DFT results

Pd₃Cu (space group I4/mmm)
functional: PBEsol
a-axis lattice constant: 3.795 angstrom
lattice parameter c: 7.721 angstrom
calculated density: 11.43 g cm⁻³
avg. NN distance r_NN: 2.683 angstrom
shortest interatomic distance: 2.683 angstrom

ordered Si₀.₂₅Ge₁.₇₅Mo (space group Pm)
functional: PBEsol
a-axis lattice constant: 6.286 angstrom
unit-cell parameter b: 3.425 angstrom
lattice parameter c: 8.521 angstrom
β angle of the conventional unit cell: 90.08 deg

HfZr₂TiN₄ (space group P2/m)
functional: PBEsol
a-axis lattice constant: 5.446 angstrom
unit-cell parameter b: 3.154 angstrom
lattice parameter c: 5.482 angstrom

Li₂NiW₂O₈ (space group P-1)
functional: PBE
a-axis lattice constant: 4.955 angstrom
unit-cell parameter b: 5.633 angstrom
lattice parameter c: 5.885 angstrom
measured: a = 4.903, b = 5.597, c = 5.836 Å (powder XRD, on the paper's own axes)

Cd₃Se₂Te (space group Cmc2₁), Sb substitutional on Se (Sb_Se), substituted fraction x = 1/12
functional: r²SCAN
a-axis lattice constant: 13.33 angstrom
unit-cell parameter b: 7.671 angstrom
lattice parameter c: 7.322 angstrom
average nearest-neighbor distance at the 4-coordinate dopant site: 2.770 angstrom
relative change in volume per atom: 1.039 %

Sc2AlN3 (space group Immm), Pb substituting for Sc, 1 in 10
functional: PBE
a-axis lattice constant: 3.096 angstrom
unit-cell parameter b: 4.555 angstrom
lattice parameter c: 9.323 angstrom
average nearest-neighbor distance at the 6-coordinate dopant site: 2.382 angstrom
relative change in volume per atom: 3.287 %

sylvanite (AuAgTe₄), S substitutional on Te (S_Te) (3-fold site), substituted fraction x = 1/16
functional: PBEsol
remark: doubtful: the reference from which the result counts may be unsound
a-axis lattice constant: 8.777 angstrom
unit-cell parameter b: 4.372 angstrom
lattice parameter c: 10.02 angstrom
relative change in volume per atom: 0.094 %

InGaPAs (space group P3m1), Si substitutional on As (Si_As) (next to 1 Ga and 3 In), substituted fraction x = 1/8
functional: PBEsol
a-axis lattice constant: 4.044 angstrom
lattice parameter c: 13.50 angstrom
average nearest-neighbor distance at the 4-coordinate dopant site: 2.492 angstrom
relative change in volume per atom: -0.571 %

B2 MgAg
functional: PBE
a-axis lattice constant: 3.333 angstrom
measured: a = 3.31 Å (β, cP2)

Bi₃SbTe₆ (space group Pm)
functional: PBE+D3(BJ)
a-axis lattice constant: 7.552 angstrom
unit-cell parameter b: 4.356 angstrom
lattice parameter c: 10.40 angstrom
calculated density: 7.575 g cm⁻³
avg. NN distance r_NN: 3.065 angstrom
β angle of the conventional unit cell: 104.0 deg

Si₂GeC (space group P-4m2)
functional: PBE
a-axis lattice constant: 3.459 angstrom
lattice parameter c: 5.117 angstrom

Cu₂CdSiSe₄ (space group I-4), In substitutional on Cd (In_Cd), substituted fraction x = 1/4
functional: PBEsol
a-axis lattice constant: 5.632 angstrom
lattice parameter c: 11.28 angstrom
average nearest-neighbor distance at the 4-coordinate dopant site: 2.654 angstrom
relative change in volume per atom: 1.109 %

Sc3CoC4 (space group Immm)
functional: LDA
a-axis lattice constant: 3.377 angstrom
unit-cell parameter b: 4.261 angstrom
lattice parameter c: 11.74 angstrom
calculated density: 4.754 g cm⁻³
avg. NN distance r_NN: 1.847 angstrom
shortest interatomic distance: 1.442 angstrom
measured: a = 3.395, b = 4.375, c = 11.997 Å (high-temperature orthorhombic, single crystal, 300 K, single-crystal X-ray diffraction, on the paper's own axes)

thortveitite-type cadmium pyroarsenate (space group C2/m)
functional: PBE
a-axis lattice constant: 7.140 angstrom
unit-cell parameter b: 9.247 angstrom
lattice parameter c: 4.963 angstrom
calculated density: 5.045 g cm⁻³
avg. NN distance r_NN: 1.822 angstrom
β angle of the conventional unit cell: 102.1 deg
measured: a = 6.945, b = 9.037, c = 4.853 Å (X-ray diffraction, on the paper's own axes)

TaMoO₄ (space group Pm)
functional: rev-vdW-DF2
a-axis lattice constant: 5.034 angstrom
unit-cell parameter b: 2.900 angstrom
lattice parameter c: 5.190 angstrom
calculated density: 7.891 g cm⁻³
avg. NN distance r_NN: 2.053 angstrom
β angle of the conventional unit cell: 108.8 deg

Ti3C2Si (space group P63/mmc), N substituting for C, 8.33% N
functional: r²SCAN
a-axis lattice constant: 3.063 angstrom
lattice parameter c: 17.68 angstrom
average nearest-neighbor distance at the 6-coordinate dopant site: 2.128 angstrom
relative change in volume per atom: -0.573 %

LaPd₂Sb₂ (space group P4/nmm), Ge substitutional on Sb (Ge_Sb) (5-fold site), dopant: Ge, 6.25%
functional: r²SCAN
a-axis lattice constant: 4.673 angstrom
lattice parameter c: 10.43 angstrom
average nearest-neighbor distance at the 5-coordinate dopant site: 2.502 angstrom
relative change in volume per atom: -0.874 %

ordered InP₀.₂As₀.₈ (space group I-4m2)
functional: PBE
a-axis lattice constant: 4.349 angstrom
lattice parameter c: 30.64 angstrom
calculated density: 5.185 g cm⁻³
avg. NN distance r_NN: 2.654 angstrom
shortest interatomic distance: 2.611 angstrom

In4Ga3AlN8 (space group Pm)
functional: PBE
a-axis lattice constant: 8.007 angstrom
unit-cell parameter b: 3.370 angstrom
lattice parameter c: 8.098 angstrom

FeCoPtNi (space group Pmmm), Cu substitutional on Co (Cu_Co), dopant: Cu, 12.5%
functional: PBEsol
a-axis lattice constant: 3.593 angstrom
unit-cell parameter b: 3.617 angstrom
lattice parameter c: 3.679 angstrom
average nearest-neighbor distance at the 12-coordinate dopant site: 2.587 angstrom
relative change in volume per atom: 0.338 %

SrCu2Sb2 (space group P4/nmm)
functional: r²SCAN
a-axis lattice constant: 4.566 angstrom
lattice parameter c: 10.76 angstrom
measured: a = 4.516, c = 10.901 Å (CaBe2Ge2-type tetragonal, 300 K, powder XRD)

sodium bismuth sulfide (space group R-3m), Cl substitutional on S (Cl_S), substituted fraction x = 1/14
functional: r²SCAN
a-axis lattice constant: 4.113 angstrom
lattice parameter c: 19.96 angstrom
average nearest-neighbor distance at the 6-coordinate dopant site: 3.004 angstrom
relative change in volume per atom: 1.998 %

GeSiN₂O (space group Cm), Al substitutional on Si (Al_Si), dopant: Al, 16.7%
functional: PBEsol
a-axis lattice constant: 5.693 angstrom
unit-cell parameter b: 9.230 angstrom
lattice parameter c: 5.047 angstrom
average nearest-neighbor distance at the 4-coordinate dopant site: 1.825 angstrom
relative change in volume per atom: 2.571 %

La2Pd2ZnSn (space group Pc)
functional: PBEsol
a-axis lattice constant: 5.946 angstrom
unit-cell parameter b: 5.867 angstrom
lattice parameter c: 8.604 angstrom